olivine FePO4 (Pnma): calculated and measured properties

### Formation energy
| source | value | notes |
|---|---|---|
| r²SCAN+U | -2.194 eV/atom | calculated |
| r²SCAN+rVV10 | -2.144 eV/atom | calculated |
| expt. | -299.6 kcal/mol, or -2.165 eV/atom | formation enthalpy, heterosite |

### Volume
| source | value | notes |
|---|---|---|
| r²SCAN+U | 11.47 Å³/atom | calculated |
| r²SCAN+rVV10 | 11.22 Å³/atom | calculated |
| expt. | 11.32 Å³/atom | diffraction |

### Density
| source | value | notes |
|---|---|---|
| r²SCAN+rVV10 | 3.72 g/cm³ | calculated |
| r²SCAN+U | 3.64 g/cm³ | calculated |
| expt. | 3.672 g/cm³ | heterosite, calculated from X-ray cell |

### Néel temperature
| source | value | notes |
|---|---|---|
| r²SCAN+U | 96 K | calculated |
| expt. | 125 K | by neutron diffraction, on a powder |